| formula | symmetry | case | functional | remark | result | lab value |
|---|---|---|---|---|---|---|
| Co1 Se1 | P6<sub>3</sub>/mmc | (11-20) slab, slab thickness = 3.5 Å | PBEsol | - | nearest-neighbor distance averaged over all atoms 2.301 Å; film thickness t from the outermost nuclear positions 2.284 Å; shortest nearest-neighbor distance 2.301 Å | - |
| C3 Ge3 Si4 Sn2 | Cm | - | r2SCAN | - | unit-cell edge length a 19.10 Å; unit cell dimension b 3.569 Å; unit-cell parameter c 6.021 Å; density ρ 4.886 g/cc; nearest-neighbor distance averaged over all atoms 2.087 Å; lattice angle β of the conventional cell 91.20 degrees | - |
| Al4 Cu1 Ru1 | P4/mmm | - | PBEsol | - | volume 16.2 Å3/atom | - |
| Al2 In1 Sb3 | P3m1 | (11-20) slab, slab thickness = 6.7 Å | PBE | - | electron affinity 4.64 eV | - |
| Mg5 O6 Zn1 | C2/m | - | rSCAN | - | calculated energy band gap 4.23 eV | - |
| Si2CGe | P3m1 | (11-20) surface, 6.9 Å film | optB88-vdW | doubtful: it includes the strain energy of another functional's geometry | surface energy per unit area 0.45 J/m² | - |
| Cd1 Sb2 Sn1 | P3m1 | - | PBEsol | - | volume 34.4 Å3/atom | - |
| Cu1 P3 Si2 | P3m1 | (11-20) slab, slab thickness = 5.6 Å | PBE | - | workfunction 5.13 eV | - |
| ordered Ge<sub>0.75</sub>Sn<sub>0.125</sub>Si<sub>0.125</sub> | Pm | - | PBE | doubtful: it includes the strain energy of another functional's geometry | mixing energy relative to Ge<sub>3</sub>Si and Ge<sub>3</sub>Sn in the Pmn21 structure 22.77 meV per atom | - |
| Ba1 Ca1 Li1 Mg1 Zn2 | Pm | - | PBE | - | mean Mg–neighbor distance (12 nearest neighbors) 3.288 Å; mean Li–neighbor distance (12 nearest neighbors) 3.289 Å | - |
| Pt1 Si2 Ti1 | Pmn2<sub>1</sub> | - | PBE | doubtful: it includes the strain energy of another functional's geometry | ΔE<sub>f</sub> -0.58 eV/atom | - |
| FeCoPd | Imm2 | - | PBEsol | - | unit-cell edge length a 2.630 Å; unit cell dimension b 3.470 Å; unit-cell parameter c 8.084 Å | - |
| orthorhombic MgSiN<sub>2</sub> | Pna2<sub>1</sub> | (100) slab, slab thickness = 7.9 Å | PBE+D3 | - | calculated min. direct gap 2.289 eV | MgSiN2 (Pna21): smallest direct gap = 6.35 eV (film, optical transmittance) |
| ordered BiBr<sub>0.5</sub>Cl<sub>2.5</sub> | - | two-dimensional structure | PET-MAD-S 1.6+D3(BJ) (machine-learned potential) | - | ΔE<sub>f</sub> -1.12 eV/atom | - |
| Ge5 Hf1 N8 | I-4 | neutral missing N atom (next to 2 Ge and 1 Hf), calculated in a cell of 28 atoms | HSE06 | - | calculated maximum gap around the Fermi energy 0.912 eV; calculated E<sub>gap</sub> (HOMO-LUMO) 0.734 eV; net magnetic moment of the simulation cell (spin only) 0.998 μB; largest single-site spin moment (m<sub>max</sub>) 0.147 μB | - |
| Hf2TiN3 | Immm | (010) surface, 4.5 Å film | r²SCAN+rVV10 | doubtful: it includes the strain energy of another functional's geometry | surface energy per unit area 1.97 J/m² | - |
| β-LiAl | Fd-3m | neutral native Li interstitial, Al-rich limit, 32-atom supercell | PBEsol | - | energy of formation 2.05 eV | - |
| ordered Sn<sub>0.5</sub>Ge<sub>0.5</sub>Se<sub>2</sub> | P2/m | - | PBE+D3(BJ) | - | average interlayer spacing 5.915 Å | - |
| La1 O4 Zn3 | P-43m | - | PBEsol | - | calculated energy band gap 0.00 eV | - |
| ε-TaN | P-62m | (10-10) slab, slab thickness = 15.1 Å | PW91 | - | workfunction 3.49 eV | TaN (phase not stated): work function = 4.3 eV (film, approximate, gate metal) |
| Sr7Ca | Fm-3m | - | PBE | - | G<sub>H</sub> 6.14 GPa; polycrystalline Young's modulus (Hill) 15.85 GPa; c<sub>11</sub> 15.91 GPa; c<sub>12</sub> 10.99 GPa; c<sub>44</sub> 11.12 GPa; mixing energy relative to Sr and Ca in the Fm-3m structure 8.867 meV per atom | - |
| Al1 Co1 Cu1 | F-43m | (110) slab, slab thickness = 9.7 Å | LDA | - | total magnetic moment per atom 0.04 μB/atom | - |
| Ca3 In4 La1 | I-4m2 | - | PBEsol | - | ΔE<sub>f</sub> -0.52 eV/atom | - |
| ordered YTa<sub>0.5</sub>Nb<sub>0.5</sub>O<sub>4</sub> | C2 | neutral missing O atom (site 4 of 4), 24-atom supercell, referenced to the pure elements | MACE-MPA-0 (machine-learned potential) | - | energy of formation 5.85 eV | - |